Simulation summary

trigonal Na₂Ca₂Nb₆W₃Te₃O₃₆ (P3̄m1, #164) was studied in DFT-r2SCAN, where its V/N equals 13.4 Å3/atom.
Within r2SCAN+rVV10, orthorhombic Cr₂SnSe₅ (Pnna, #52) is found to have a V/N of 22.2 Å3/atom.
Sc3O4 (I4/mmm) was studied in DFT-r2SCAN, where its V/N equals 11.7 Å3/atom.
NaCl was studied in r2SCAN+rVV10, where its V/N equals 21.6 Å3/atom. When it is measured, the volume is 22.43 Å³/atom (298 K, diffraction).
orthorhombic NiW₂O₆ (Pnnm, #58) was studied in r2SCAN+U, where its V/N equals 11.1 Å3/atom.
tetragonal Sc₃HfH₈ (I4/mmm, #139) was studied in DFT-r2SCAN, where its V/N equals 8.9 Å3/atom.
Within DFT-HSE06, rhombohedral SrLa₂Re₄O₁₂ (R3, #146) (NSP calculation) is found to have a V/N of 13.4 Å3/atom.
Within r2SCAN+rVV10, trigonal ZnGaPO (P3, #143) is found to have a V/N of 15.6 Å3/atom.